Relaxed structures from a DFT study of Rh on Sb's site in Sb2S3 (Pnma)

They can include metastable forms and reference structures, such as a clean host or a free molecule. Learned potentials proposed many of the starting structures, and made any amorphous part.

A periodic cell (RhS36Sb23, charge -3, atomic moments summing to 0.7 μB), relaxed in r2SCAN+rVV10 with forces of up to 0.12 eV/Å left:
60
Lattice="0 0 -11.2231 0 -11.4668 0 -11.522 0 0" pbc="T T T"
Sb -5.759 -7.003 -10.615
Sb -1.808 -6.916 -10.255
Sb -9.69 -6.909 -10.216
S -9.643 -1.462 -10.201
S -5.792 -1.525 -10.238
S -1.925 -1.453 -10.197
S -5.758 -9.239 -9.582
S -9.64 -9.258 -9.523
S -1.889 -9.256 -9.511
Sb -7.707 -2.568 -8.902
Sb -3.866 -2.553 -8.912
Sb -0.019 -2.524 -8.899
S -7.694 -6.331 -8.687
S -3.824 -6.32 -8.73
S -0.003 -6.355 -8.462
S -7.681 -0.553 -7.442
S -3.862 -0.544 -7.449
S -0.003 -0.565 -7.331
Sb -7.665 -8.391 -7.162
Sb -3.825 -8.36 -7.193
S -5.767 -3.451 -6.733
S -9.593 -3.492 -6.62
S -1.925 -3.496 -6.605
Rh -0.001 -7.223 -6.155
S -5.747 -7.277 -5.997
Sb -5.763 -1.175 -5.787
S -9.226 -7.183 -5.704
S -2.296 -7.142 -5.715
Sb -9.686 -1.265 -5.5
Sb -1.838 -1.271 -5.482
Sb -11.512 -4.94 -5.059
S -0.004 -9.484 -4.854
Sb -7.702 -4.619 -4.878
Sb -3.8 -4.618 -4.882
S -7.673 -10.106 -4.587
S -3.864 -10.116 -4.593
S -7.684 -2.328 -3.872
S -3.836 -2.322 -3.865
S -0.006 -2.027 -3.81
Sb -9.551 -8.814 -3.363
Sb -1.993 -8.848 -3.352
Sb -5.765 -9.043 -3.299
S -9.571 -5.279 -3.159
S -1.931 -5.268 -3.164
S -5.753 -5.299 -3.101
S -1.915 -10.961 -1.889
S -9.615 -10.94 -1.891
S -5.763 -11.004 -1.77
Sb -9.585 -3.251 -1.658
Sb -1.89 -3.233 -1.669
Sb -5.739 -3.264 -1.624
S -0.004 -8.036 -1.13
S -7.675 -8.044 -1.033
S -3.85 -8.032 -1.025
S -11.503 -4.33 -0.395
S -7.679 -4.337 -0.361
S -3.791 -4.323 -0.362
Sb -0.006 -10.285 -0.168
Sb -7.757 -10.302 -0.045
Sb -3.773 -10.296 -0.029

A periodic cell (RhS36Sb23, charge -1, atomic moments summing to 0.8 μB), relaxed in r2SCAN+rVV10 with forces of up to 0.14 eV/Å left:
60
Lattice="0 0 -11.2231 0 -11.4668 0 -11.522 0 0" pbc="T T T"
Sb -5.758 -6.983 -10.528
Sb -9.654 -6.964 -10.21
Sb -1.839 -6.966 -10.204
S -9.625 -1.474 -10.226
S -5.785 -1.492 -10.204
S -1.941 -1.47 -10.216
S -5.755 -9.279 -9.602
S -9.616 -9.289 -9.502
S -1.911 -9.294 -9.483
Sb -3.859 -2.588 -8.95
Sb -7.702 -2.588 -8.948
Sb -0.017 -2.549 -8.95
S -7.645 -6.37 -8.693
S -3.87 -6.351 -8.7
S -11.512 -6.404 -8.369
S -7.703 -0.586 -7.418
S -3.833 -0.586 -7.417
S -0.004 -0.566 -7.389
Sb -7.651 -8.428 -7.123
Sb -3.846 -8.401 -7.129
S -5.762 -3.473 -6.68
S -9.602 -3.495 -6.63
S -1.919 -3.493 -6.625
Rh -0.027 -7.42 -6.229
S -5.756 -7.26 -5.957
S -9.276 -7.179 -5.788
S -2.262 -7.112 -5.78
Sb -5.767 -1.215 -5.679
Sb -9.611 -1.231 -5.63
Sb -1.919 -1.226 -5.628
S 0 -9.345 -4.901
Sb -11.513 -4.669 -4.918
Sb -7.685 -4.6 -4.907
Sb -3.816 -4.596 -4.899
S -7.67 -10.067 -4.587
S -3.862 -10.07 -4.582
S -7.673 -2.318 -3.903
S -3.853 -2.31 -3.896
S -0.004 -2.325 -3.906
Sb -5.759 -9.002 -3.318
Sb -9.508 -8.754 -3.34
Sb -2.004 -8.815 -3.265
S -9.606 -5.242 -3.159
S -1.899 -5.234 -3.155
S -5.757 -5.26 -3.126
S -9.644 -10.908 -1.947
S -1.875 -10.942 -1.929
S -5.773 -10.982 -1.795
Sb -5.742 -3.259 -1.62
Sb -9.593 -3.227 -1.605
Sb -1.895 -3.217 -1.613
S -0.021 -8.015 -1.096
S -7.725 -8.009 -0.997
S -3.785 -8.021 -1.002
S -11.502 -4.326 -0.359
S -3.8 -4.342 -0.354
S -7.675 -4.347 -0.35
Sb -11.512 -10.283 -0.188
Sb -7.738 -10.302 -0.071
Sb -3.81 -10.288 -0.015

A periodic cell (RhS36Sb23, charge +1, atomic moments summing to 0.7 μB), relaxed in r2SCAN+rVV10 with forces of up to 0.26 eV/Å left:
60
Lattice="0 0 -11.2231 0 -11.4668 0 -11.522 0 0" pbc="T T T"
Sb -3.887 -10.279 -11.217
Sb -5.749 -6.867 -10.42
Sb -9.612 -6.755 -10.404
Sb -1.909 -6.754 -10.393
S -9.639 -1.443 -10.206
S -5.789 -1.449 -10.209
S -1.943 -1.449 -10.2
S -5.78 -9.135 -9.395
S -9.815 -8.934 -9.087
S -1.692 -8.937 -9.106
Sb -7.715 -2.529 -8.945
Sb -3.857 -2.544 -8.944
Sb -0.021 -2.529 -8.934
S -11.514 -6.197 -8.633
S -7.656 -6.173 -8.625
S -3.86 -6.189 -8.622
Rh -11.51 -8.192 -7.558
S -7.692 -0.527 -7.401
S -3.855 -0.541 -7.401
S -0.015 -0.521 -7.399
Sb -7.78 -8.258 -7.274
Sb -3.74 -8.274 -7.237
S -9.608 -3.464 -6.663
S -1.925 -3.47 -6.659
S -5.769 -3.468 -6.647
S -1.695 -7.42 -6.055
S -9.82 -7.461 -6.038
S -5.74 -7.283 -5.84
Sb -9.628 -1.212 -5.657
Sb -5.774 -1.199 -5.676
Sb -1.923 -1.216 -5.654
Sb -7.682 -4.605 -4.919
Sb -3.848 -4.596 -4.914
Sb -0.004 -4.645 -4.927
S -0.009 -10.191 -4.49
S -7.665 -10.069 -4.477
S -3.854 -10.072 -4.504
S -0.011 -2.366 -3.939
S -7.702 -2.347 -3.914
S -3.842 -2.337 -3.912
Sb -5.762 -8.776 -3.485
Sb -9.652 -8.936 -3.368
Sb -1.872 -8.921 -3.414
S -9.61 -5.268 -3.164
S -1.915 -5.255 -3.164
S -5.762 -5.216 -3.156
S -9.613 -10.917 -1.723
S -5.747 -10.869 -1.666
S -1.925 -10.882 -1.705
Sb -9.595 -3.251 -1.648
Sb -5.757 -3.208 -1.617
Sb -1.912 -3.238 -1.639
S -7.746 -7.987 -0.869
S -11.515 -7.946 -0.886
S -3.771 -7.977 -0.822
S -7.669 -4.31 -0.353
S -3.834 -4.305 -0.354
S -11.512 -4.322 -0.347
Sb -7.634 -10.285 -0.03
Sb -0.011 -10.251 -0.041

A periodic cell (RhS36Sb23, charge +3, atomic moments summing to 0.7 μB), relaxed in r2SCAN+rVV10 with forces of up to 0.16 eV/Å left:
60
Lattice="0 0 -11.2231 0 -11.4668 0 -11.522 0 0" pbc="T T T"
Sb -3.811 -10.286 -11.107
Sb -9.063 -6.362 -10.76
Sb -1.742 -7.119 -10.594
Sb -5.469 -6.875 -10.383
S -5.867 -1.435 -10.2
S -1.986 -1.438 -10.232
S -9.671 -1.398 -10.11
S -1.944 -9.35 -9.563
S -5.65 -9.206 -9.525
Sb -0.074 -2.551 -8.973
Sb -3.93 -2.535 -9.002
Sb -7.743 -2.52 -8.868
S -7.519 -6.264 -8.749
S -3.669 -6.301 -8.661
S -11.27 -6.916 -8.628
S -10.343 -8.745 -8.523
S -3.885 -0.529 -7.431
S -0.096 -0.535 -7.399
S -7.723 -0.515 -7.335
Sb -7.749 -8.34 -7.162
Sb -3.787 -8.337 -7.192
Rh -0.006 -8.202 -6.597
S -5.776 -3.468 -6.593
S -9.652 -3.43 -6.607
S -2.031 -3.466 -6.536
S -5.73 -7.237 -5.966
S -9.59 -7.202 -5.83
S -1.924 -7.198 -5.765
Sb -1.963 -1.133 -5.785
Sb -5.851 -1.185 -5.655
Sb -9.665 -1.192 -5.575
Sb -7.741 -4.566 -4.926
S -11.472 -9.713 -4.836
Sb -3.865 -4.618 -4.835
Sb -0.049 -4.56 -4.814
S -7.667 -9.977 -4.661
S -3.839 -10.079 -4.452
S -7.734 -2.303 -3.918
S -0.028 -2.304 -3.822
S -3.957 -2.394 -3.677
Sb -5.753 -8.847 -3.456
Sb -9.51 -8.773 -3.396
Sb -1.927 -8.872 -3.282
S -5.867 -5.306 -3.131
S -9.626 -5.193 -3.102
S -1.915 -5.249 -3.08
S -9.581 -10.926 -1.993
S -1.787 -11.002 -1.903
S -5.919 -10.865 -1.786
Sb -5.617 -3.228 -1.824
Sb -9.691 -3.176 -1.615
Sb -1.907 -3.203 -1.586
S -11.465 -8.053 -1.099
S -3.718 -8.044 -1.047
S -7.622 -7.868 -1.018
S -3.835 -4.287 -0.358
Sb -11.512 -10.387 -0.292
S -11.52 -4.299 -0.28
Sb -7.696 -10.254 -0.219
S -7.835 -4.341 -0.228

A periodic cell (RhS36Sb23, charge +2), relaxed in r2SCAN+rVV10:
60
Lattice="0 0 -11.2231 0 -11.4668 0 -11.522 0 0" pbc="T T T"
Sb -3.256 -10.37 -11.154
Sb -1.433 -7.028 -10.609
Sb -9.21 -6.897 -10.537
Sb -5.35 -6.947 -10.491
S -10.337 -1.079 -10.379
S -6.588 -0.978 -10.443
S -2.268 -1.566 -10.055
S -9.269 -9.403 -9.822
S -1.263 -9.436 -9.73
S -5.614 -9.272 -9.572
Sb -8.307 -2.022 -9.086
Sb -0.312 -2.492 -8.884
S -11.165 -6.461 -8.762
S -3.494 -6.488 -8.748
S -7.434 -6.327 -8.737
Sb -4.08 -2.597 -8.603
S -4.235 -0.469 -7.339
S -0.255 -0.517 -7.296
S -8.062 -0.35 -7.266
Sb -3.554 -8.415 -7.158
Sb -7.448 -8.329 -7.191
Sb -11.231 -8.407 -7.109
S -2.346 -3.404 -6.893
S -6.116 -3.468 -6.594
S -9.855 -3.492 -6.526
S -5.463 -7.315 -5.961
S -1.644 -7.321 -5.941
S -9.365 -7.208 -5.897
Sb -6.138 -1.213 -5.553
Sb -2.306 -1.181 -5.631
Sb -9.987 -1.201 -5.544
Sb -8.021 -4.513 -4.972
Sb -4.189 -4.607 -4.753
Sb -0.276 -4.631 -4.699
S -7.441 -9.975 -4.506
S -3.504 -10.178 -4.368
S -11.212 -10.07 -4.444
S -4.109 -2.291 -3.886
S -0.396 -2.303 -3.903
S -7.934 -2.34 -3.774
Sb -5.467 -8.921 -3.26
Sb -9.309 -8.832 -3.267
Sb -1.586 -9.001 -3.136
S -5.961 -5.268 -3.069
S -9.933 -5.225 -3.087
S -2.188 -5.244 -3.009
S -5.552 -10.944 -1.785
S -9.32 -10.837 -1.555
Sb -9.876 -3.155 -1.605
Sb -6.013 -3.212 -1.64
S -1.265 -10.954 -1.484
Sb -2.181 -3.229 -1.449
S -7.329 -7.868 -1.184
S -11.171 -8.111 -1.006
S -3.516 -8.117 -0.982
S -7.967 -4.203 -0.332
S -4.108 -4.273 -0.218
S -0.205 -4.283 -0.234
Sb -7.25 -10.131 -0.149
Rh -10.959 -10.185 -0.015

A periodic cell (RhS36Sb23, charge +2), relaxed in HSE06:
60
Lattice="0 0 -11.2231 0 -11.4668 0 -11.522 0 0" pbc="T T T"
Sb -7.636 -10.235 -11.138
Sb -3.881 -10.22 -11.135
Rh -0.008 -9.871 -11.067
Sb -5.758 -6.892 -10.454
Sb -9.673 -6.812 -10.542
Sb -1.854 -6.802 -10.531
S -9.633 -1.433 -10.173
S -5.785 -1.412 -10.172
S -1.929 -1.44 -10.17
S -5.76 -9.329 -9.625
S -9.793 -9.148 -9.636
S -1.729 -9.133 -9.625
Sb -7.715 -2.493 -8.925
Sb -3.842 -2.494 -8.92
Sb -0.015 -2.521 -8.922
S -7.608 -6.463 -8.728
S -3.919 -6.461 -8.725
S -11.52 -6.202 -8.726
Sb -11.513 -8.293 -7.351
S -0.006 -0.561 -7.37
S -7.69 -0.545 -7.352
S -3.848 -0.546 -7.351
Sb -7.652 -8.35 -7.092
Sb -3.865 -8.361 -7.086
S -9.597 -3.457 -6.608
S -1.918 -3.457 -6.61
S -5.758 -3.437 -6.597
S -9.542 -7.227 -5.963
S -1.959 -7.236 -5.968
S -5.752 -7.316 -5.835
Sb -9.61 -1.214 -5.656
Sb -1.93 -1.215 -5.65
Sb -5.771 -1.213 -5.618
Sb -11.509 -4.533 -4.862
Sb -7.662 -4.543 -4.856
Sb -3.836 -4.542 -4.856
S -0.029 -9.952 -4.8
S -7.802 -10.092 -4.316
S -3.763 -10.077 -4.344
S -7.677 -2.31 -3.877
S -3.841 -2.308 -3.877
S -0.001 -2.32 -3.865
Sb -9.733 -8.814 -3.513
Sb -1.843 -8.8 -3.518
Sb -5.789 -8.927 -3.102
S -9.585 -5.202 -3.128
S -5.749 -5.208 -3.12
S -1.914 -5.204 -3.128
S -10.517 -10.832 -1.743
S -1.043 -10.824 -1.735
S -5.759 -10.936 -1.637
Sb -9.569 -3.241 -1.585
Sb -5.745 -3.235 -1.591
Sb -1.914 -3.244 -1.586
S -7.776 -8.094 -1.05
S -3.756 -8.08 -1.039
S -0.005 -7.87 -0.829
S -11.497 -4.299 -0.324
S -7.641 -4.305 -0.304
S -3.838 -4.303 -0.304

A periodic cell (RhS36Sb23), relaxed in HSE06:
60
Lattice="0 0 -11.2231 0 -11.4668 0 -11.522 0 0" pbc="T T T"
Sb -7.798 -10.294 -11.218
Sb -3.731 -10.295 -11.217
Sb -9.634 -6.859 -10.599
Sb -1.879 -6.864 -10.591
Sb -5.753 -6.979 -10.477
S -5.787 -1.466 -10.138
S -1.95 -1.45 -10.136
S -9.628 -1.433 -10.143
S -9.827 -9.213 -9.788
S -1.683 -9.209 -9.777
S -5.771 -9.178 -9.44
Sb -7.71 -2.532 -8.909
Sb -3.863 -2.543 -8.897
Sb -0.021 -2.512 -8.888
S -7.756 -6.351 -8.776
S -3.768 -6.368 -8.768
S -11.511 -6.28 -8.807
S -7.695 -0.567 -7.353
S -3.855 -0.571 -7.352
S -0.011 -0.549 -7.344
Sb -7.69 -8.289 -7.24
Sb -3.819 -8.305 -7.222
Sb -11.507 -8.223 -7.201
S -9.609 -3.442 -6.581
S -5.766 -3.445 -6.591
S -1.918 -3.441 -6.587
S -5.751 -7.29 -5.997
S -9.591 -7.172 -5.954
S -1.903 -7.177 -5.967
Sb -9.612 -1.192 -5.623
Sb -5.777 -1.202 -5.623
Sb -1.94 -1.194 -5.621
Sb -11.513 -4.535 -4.85
Sb -7.681 -4.554 -4.846
Sb -3.828 -4.554 -4.843
S -7.755 -10.085 -4.451
S -3.779 -10.089 -4.463
S -0.015 -9.994 -4.527
S -7.679 -2.312 -3.881
S -3.85 -2.308 -3.887
S -0.005 -2.299 -3.865
Sb -9.634 -8.92 -3.266
Sb -1.915 -8.921 -3.271
Sb -5.771 -9.056 -3.208
S -9.594 -5.162 -3.105
S -5.753 -5.194 -3.115
S -1.917 -5.164 -3.105
S -5.746 -10.994 -1.715
S -9.849 -10.768 -1.552
Sb -9.58 -3.173 -1.59
Sb -5.747 -3.21 -1.583
Sb -1.913 -3.179 -1.582
S -1.685 -10.767 -1.544
S -7.651 -8.059 -1.001
S -3.868 -8.053 -0.986
S -0.002 -7.937 -1.027
S -7.668 -4.267 -0.328
S -3.82 -4.273 -0.324
S -11.502 -4.24 -0.336
Rh 0 -9.951 -0.068

A periodic cell (RhS36Sb23, charge -1, net moment 1 μB), relaxed in HSE06:
60
Lattice="0 0 -11.2231 0 -11.4668 0 -11.522 0 0" pbc="T T T"
Sb -1.696 -6.959 -10.654
Sb -9.51 -6.902 -10.624
S -10.493 -0.802 -10.592
Sb -5.596 -7.011 -10.462
S -2.242 -1.475 -10.088
S -5.858 -1.506 -10.039
S -1.508 -9.326 -9.824
S -9.657 -9.228 -9.798
S -5.66 -9.225 -9.449
Sb -0.124 -2.244 -9.065
Sb -7.79 -2.537 -8.884
S -7.625 -6.361 -8.801
S -3.646 -6.44 -8.778
S -11.414 -6.328 -8.839
Sb -4.014 -2.652 -8.824
Sb -7.582 -8.309 -7.279
S -3.945 -0.658 -7.261
S -7.776 -0.608 -7.281
S -0.112 -0.49 -7.252
Sb -3.719 -8.34 -7.21
Sb -11.407 -8.249 -7.204
S -9.687 -3.485 -6.477
S -5.863 -3.489 -6.468
S -1.978 -3.486 -6.5
S -5.649 -7.313 -6.009
S -9.495 -7.157 -6.006
S -1.806 -7.191 -5.977
Sb -9.706 -1.205 -5.59
Sb -2.042 -1.23 -5.563
Sb -5.862 -1.241 -5.514
Sb -7.834 -4.562 -4.768
Sb -3.959 -4.582 -4.773
Sb -0.116 -4.548 -4.799
S -3.674 -10.111 -4.452
S -7.656 -10.028 -4.516
S -11.411 -9.945 -4.535
S -7.767 -2.33 -3.772
S -3.93 -2.334 -3.803
S -0.084 -2.335 -3.763
Sb -9.506 -8.841 -3.302
Sb -5.668 -9.072 -3.224
Sb -1.794 -8.951 -3.226
S -9.687 -5.179 -3.016
S -5.832 -5.219 -3.024
S -2.017 -5.2 -3.028
S -5.678 -11.034 -1.766
S -9.638 -10.751 -1.694
S -1.516 -10.856 -1.579
Sb -9.712 -3.137 -1.583
Sb -5.826 -3.237 -1.514
Sb -2.004 -3.216 -1.525
S -11.414 -7.961 -1.071
S -7.516 -8.073 -1.026
S -3.741 -8.101 -1.021
S -7.771 -4.217 -0.267
S -0.064 -4.24 -0.271
S -3.904 -4.313 -0.236
Sb -7.632 -10.327 -0.066
Rh -11.289 -10.072 -0.12
Sb -3.518 -10.329 -0.008

A periodic cell (RhS36Sb23, charge -2), relaxed in HSE06 with forces of up to 0.13 eV/Å left:
60
Lattice="0 0 -11.2231 0 -11.4668 0 -11.522 0 0" pbc="T T T"
Sb -1.75 -6.957 -10.701
S -10.458 -0.717 -10.743
Sb -9.539 -6.886 -10.643
Sb -5.617 -7.04 -10.518
S -2.32 -1.444 -10.21
S -6.073 -1.532 -10.031
S -1.527 -9.328 -9.87
S -9.702 -9.22 -9.847
S -5.705 -9.23 -9.455
Sb -11.103 -2.312 -9.079
Sb -4.072 -2.597 -9.005
S -11.441 -6.331 -8.865
S -3.663 -6.455 -8.81
S -7.671 -6.374 -8.829
Sb -7.962 -2.781 -8.705
Sb -7.598 -8.318 -7.307
S -7.81 -0.712 -7.282
S -3.933 -0.661 -7.288
Sb -3.74 -8.341 -7.234
Sb -11.427 -8.238 -7.217
S -11.453 -0.564 -7.244
S -1.958 -3.544 -6.459
S -5.806 -3.547 -6.394
S -9.641 -3.506 -6.344
S -5.67 -7.301 -6.049
S -9.515 -7.15 -6.033
S -1.829 -7.176 -5.998
Sb -2 -1.273 -5.624
Sb -5.799 -1.275 -5.545
Sb -9.653 -1.19 -5.526
Sb -7.772 -4.581 -4.685
Sb -3.905 -4.565 -4.699
Sb -0.158 -4.564 -4.673
S -7.68 -9.997 -4.553
S -11.439 -9.899 -4.556
S -3.698 -10.098 -4.474
S -3.885 -2.291 -3.778
S -7.685 -2.362 -3.679
S -0.085 -2.321 -3.715
Sb -9.523 -8.785 -3.354
Sb -5.684 -9.078 -3.225
Sb -1.836 -8.912 -3.248
S -9.67 -5.189 -2.958
S -5.777 -5.207 -2.935
S -2 -5.154 -2.915
S -5.719 -11.052 -1.796
S -9.663 -10.7 -1.766
S -1.55 -10.845 -1.628
Sb -9.693 -3.112 -1.586
Sb -5.841 -3.188 -1.459
Sb -2 -3.096 -1.356
S -7.533 -8.06 -1.05
S -11.46 -7.918 -1.131
S -3.767 -8.097 -1.041
Rh -11.327 -10.042 -0.192
S -3.899 -4.309 -0.193
S -7.779 -4.205 -0.235
S -0.004 -4.195 -0.215
Sb -7.688 -10.334 -0.096
Sb -3.513 -10.395 -0.011

A periodic cell (RhS36Sb23, charge -3, net moment 1 μB), relaxed in HSE06 with forces of up to 0.11 eV/Å left:
60
Lattice="0 0 -11.2231 0 -11.4668 0 -11.522 0 0" pbc="T T T"
S -10.504 -0.779 -10.824
Sb -1.803 -6.999 -10.724
Sb -9.57 -6.91 -10.668
Sb -5.662 -7.049 -10.417
S -2.318 -1.462 -10.219
S -6.039 -1.523 -10.042
S -1.544 -9.365 -9.89
S -9.758 -9.26 -9.935
S -5.792 -9.251 -9.438
Sb -4.057 -2.613 -8.999
Sb -11.012 -2.281 -9.023
S -11.445 -6.337 -8.885
S -7.768 -6.397 -8.816
S -3.696 -6.447 -8.793
Sb -7.936 -2.739 -8.69
Sb -7.89 -8.347 -7.287
S -7.748 -0.687 -7.273
S -3.9 -0.685 -7.284
S -11.355 -0.528 -7.265
Sb -11.39 -8.194 -7.189
Sb -3.751 -8.27 -7.094
S -1.894 -3.538 -6.504
S -9.585 -3.478 -6.351
S -5.787 -3.546 -6.379
S -1.781 -7.14 -5.958
S -9.595 -7.048 -5.952
S -5.449 -7.186 -5.823
Sb -1.983 -1.316 -5.579
Sb -5.713 -1.277 -5.504
Sb -9.592 -1.159 -5.535
Sb -7.78 -4.58 -4.717
Sb -3.943 -4.631 -4.712
Sb -0.21 -4.567 -4.679
S -7.717 -9.976 -4.566
S -3.727 -10.149 -4.501
S -11.467 -9.915 -4.548
S -3.829 -2.279 -3.823
S -7.646 -2.376 -3.668
S -0.061 -2.312 -3.733
Sb -5.7 -9.031 -3.321
Sb -1.874 -8.944 -3.268
Sb -9.548 -8.782 -3.318
S -9.646 -5.204 -2.979
S -5.731 -5.204 -2.952
S -1.978 -5.147 -2.931
S -5.746 -11.022 -1.848
S -9.673 -10.714 -1.785
S -1.641 -10.891 -1.67
Sb -9.675 -3.139 -1.614
Sb -5.808 -3.178 -1.464
Sb -1.956 -3.068 -1.283
S -11.516 -7.938 -1.175
S -7.549 -8.051 -1.085
S -3.799 -8.089 -0.999
S -7.736 -4.205 -0.26
Rh -11.347 -10.066 -0.24
S -3.864 -4.328 -0.198
S -11.513 -4.232 -0.235
Sb -7.644 -10.323 -0.131
Sb -3.542 -10.397 -0.014

A periodic cell (RhS36Sb23, charge -4), relaxed in HSE06:
60
Lattice="0 0 -11.2231 0 -11.4668 0 -11.522 0 0" pbc="T T T"
Sb -9.553 -6.899 -10.768
S -10.511 -0.789 -10.85
Sb -1.787 -7.047 -10.693
Sb -5.619 -7.106 -10.431
S -2.309 -1.454 -10.162
S -9.748 -9.277 -10.091
S -6.033 -1.511 -10.004
S -1.515 -9.412 -9.917
S -5.838 -9.318 -9.522
Sb -4.051 -2.616 -8.974
Sb -11.034 -2.272 -9.036
S -11.321 -6.416 -8.923
S -7.832 -6.429 -8.874
S -3.693 -6.469 -8.79
Sb -7.948 -2.732 -8.685
Sb -10.978 -8.347 -7.337
S -7.753 -0.68 -7.26
S -11.357 -0.516 -7.278
Sb -8.052 -8.298 -7.234
S -3.904 -0.694 -7.242
Sb -3.769 -8.185 -6.908
S -1.894 -3.536 -6.467
S -9.606 -3.467 -6.328
S -5.792 -3.541 -6.349
S -1.949 -7.083 -5.756
S -9.579 -6.936 -5.828
S -5.53 -7.036 -5.737
Sb -9.601 -1.138 -5.559
Sb -2.029 -1.319 -5.506
Sb -5.7 -1.284 -5.447
Sb -3.972 -4.728 -4.74
Sb -7.796 -4.563 -4.678
Sb -0.237 -4.579 -4.659
S -7.713 -9.971 -4.564
S -11.46 -9.9 -4.593
S -3.737 -10.116 -4.549
S -3.826 -2.274 -3.803
S -0.079 -2.327 -3.698
S -7.652 -2.348 -3.631
Sb -1.867 -8.853 -3.405
Sb -5.709 -9.015 -3.31
Sb -9.553 -8.794 -3.317
S -9.641 -5.189 -2.942
S -5.749 -5.193 -2.909
S -1.99 -5.141 -2.888
S -5.683 -11.039 -1.889
S -9.68 -10.76 -1.856
S -1.66 -10.892 -1.739
Sb -9.682 -3.117 -1.601
Sb -5.799 -3.165 -1.444
Sb -1.96 -3.074 -1.305
S -7.505 -8.103 -1.17
S -0.035 -7.951 -1.237
S -3.785 -8.078 -0.993
Rh -11.36 -10.093 -0.323
Sb -7.61 -10.351 -0.16
S -3.868 -4.313 -0.17
S -11.512 -4.218 -0.219
S -7.736 -4.166 -0.233
Sb -3.522 -10.427 -0.08

A periodic cell (RhS36Sb23, charge +1, net moment 1 μB), relaxed in HSE06 with forces of up to 0.11 eV/Å left:
60
Lattice="0 0 -11.2231 0 -11.4668 0 -11.522 0 0" pbc="T T T"
Sb -3.631 -10.301 -11.196
Sb -1.874 -6.893 -10.619
Sb -9.644 -6.817 -10.563
Sb -5.755 -6.945 -10.481
S -9.639 -1.413 -10.151
S -1.97 -1.454 -10.139
S -5.824 -1.43 -10.149
S -9.772 -9.234 -9.81
S -1.631 -9.246 -9.788
S -5.849 -9.23 -9.543
Sb -7.727 -2.514 -8.915
Sb -3.889 -2.519 -8.9
Sb -0.027 -2.498 -8.887
S -3.798 -6.453 -8.776
S -7.732 -6.371 -8.758
S -11.514 -6.331 -8.785
S -7.709 -0.562 -7.341
S -3.871 -0.562 -7.345
S -0.021 -0.543 -7.337
Sb -3.819 -8.36 -7.181
Sb -11.497 -8.281 -7.185
Sb -7.694 -8.318 -7.208
S -9.622 -3.444 -6.579
S -5.779 -3.449 -6.588
S -1.934 -3.445 -6.601
S -5.742 -7.309 -5.979
S -9.596 -7.19 -5.952
S -1.909 -7.23 -5.979
Sb -9.625 -1.196 -5.618
Sb -5.791 -1.208 -5.622
Sb -1.953 -1.209 -5.62
Sb -3.842 -4.552 -4.838
Sb -11.519 -4.535 -4.846
Sb -7.687 -4.544 -4.846
S -7.744 -10.043 -4.462
S -0.003 -10.011 -4.502
S -3.796 -10.114 -4.391
S -7.692 -2.313 -3.867
S -3.855 -2.313 -3.875
S -0.024 -2.305 -3.859
Sb -9.631 -8.863 -3.308
Sb -5.78 -8.983 -3.24
Sb -1.903 -8.914 -3.245
S -9.606 -5.17 -3.106
S -5.764 -5.202 -3.115
S -1.927 -5.188 -3.103
S -5.82 -10.938 -1.695
S -9.799 -10.742 -1.561
Sb -9.591 -3.188 -1.582
Sb -5.755 -3.228 -1.577
Sb -1.925 -3.21 -1.577
S -1.625 -10.772 -1.541
S -7.661 -7.919 -1.089
S -3.84 -8.066 -0.981
S -11.488 -7.927 -1.028
S -11.508 -4.261 -0.318
S -7.677 -4.276 -0.315
S -3.836 -4.293 -0.306
Sb -7.688 -10.122 -0.091
Rh -11.424 -9.954 -0.079

A periodic cell (RhS36Sb23, charge +2), relaxed in HSE06 with forces of up to 0.12 eV/Å left:
60
Lattice="0 0 -11.2231 0 -11.4668 0 -11.522 0 0" pbc="T T T"
Sb -3.212 -10.35 -11.156
Sb -1.407 -7.055 -10.61
Sb -5.341 -6.982 -10.482
Sb -9.195 -6.927 -10.527
S -6.656 -0.917 -10.468
S -10.33 -1.073 -10.356
S -2.244 -1.575 -10.039
S -9.258 -9.399 -9.833
S -1.242 -9.436 -9.743
S -5.631 -9.285 -9.592
Sb -8.318 -1.987 -9.093
Sb -0.292 -2.469 -8.881
S -11.151 -6.5 -8.773
S -3.496 -6.534 -8.761
S -7.422 -6.364 -8.743
Sb -4.03 -2.568 -8.579
S -4.234 -0.47 -7.319
S -0.254 -0.542 -7.277
S -8.075 -0.371 -7.252
Sb -3.564 -8.413 -7.157
Sb -7.448 -8.327 -7.186
Sb -11.228 -8.401 -7.114
S -2.353 -3.374 -6.886
S -6.116 -3.459 -6.592
S -9.85 -3.485 -6.523
S -5.47 -7.336 -5.962
S -1.647 -7.344 -5.956
S -9.366 -7.226 -5.91
Sb -9.983 -1.218 -5.556
Sb -6.14 -1.234 -5.562
Sb -2.309 -1.19 -5.62
Sb -8.02 -4.486 -4.986
Sb -4.204 -4.585 -4.742
Sb -0.273 -4.618 -4.698
S -7.441 -9.97 -4.494
S -11.218 -10.06 -4.427
S -3.514 -10.157 -4.335
S -4.115 -2.286 -3.898
S -0.412 -2.312 -3.923
S -7.937 -2.348 -3.795
Sb -9.31 -8.872 -3.255
Sb -5.477 -8.94 -3.244
Sb -1.583 -9.007 -3.127
S -9.939 -5.201 -3.116
S -5.964 -5.241 -3.084
S -2.2 -5.218 -3.035
S -5.578 -10.922 -1.752
Sb -9.886 -3.172 -1.62
Sb -6.014 -3.221 -1.644
S -1.25 -10.923 -1.476
S -9.305 -10.824 -1.529
Sb -2.188 -3.248 -1.473
S -7.339 -7.88 -1.152
S -11.163 -8.118 -0.984
S -3.506 -8.128 -0.961
S -7.977 -4.19 -0.362
S -0.212 -4.271 -0.262
S -4.115 -4.256 -0.243
Sb -7.264 -10.111 -0.142
Rh -10.955 -10.174 -0.013
